DFT results

Zr4Mo (space group C2/m) / EAM (force field) / volume: 21 Å³/atom
SrNb2Ir2 (space group I4/mmm) / PBEsol / formation energy: -0.4 eV/atom
cubic AuCaBi / vdW-DF-cx / volume: 27 Å³/atom; vs measured: volume = 26.80 Å³/atom (diffraction)
Sn3VS7Te (space group P3m1) / r2SCAN+D3(BJ) / volume: 23 Å³/atom
Ti2Al (space group Cmcm), constrained to the V2Al lattice / PBEsol / density of states within about 0.2 eV of the Fermi level: 1.230 states/eV per atom / spin polarisation near the Fermi level: -0.04 % / largest spin moment on one atom: 0.213 μB / Drude plasma energy (mean over directions): 3.651 eV / resistivity times mean free path, ρλ (mean over directions): 9.688 10⁻¹⁶ Ω m²
K2CaCdBiSb (space group I212121) / HSE06 / formation energy: -0.7 eV/atom
orthorhombic GeS, uniaxially strained by -1.6% along [001] / r2SCAN+rVV10 / energy relative to the unstrained cell: 0.473 meV/atom / uniaxial stress, positive in tension: -0.447 GPa
AgMn2GaTe4 (space group I-42m), on the lattice of AgMn2InTe4 / r2SCAN / largest spin moment on one atom: 4.510 μB
InGa3P4 (space group P-43m), constrained to the InGa3As4 lattice / PBEsol (remark: without LO-TO splitting) / highest zone-center phonon frequency: 313 cm-1
Hf3Zn (space group P4/mmm) / LAK / computed band gap: 0.0 eV
ScGeNO2 (space group Imma) / r2SCAN / lowest optical phonon at the zone centre (negative if imaginary): -220.9 cm⁻¹
In5P4As (space group I-4) / PET-OMat-S (machine-learned potential) / volume: 27 Å³/atom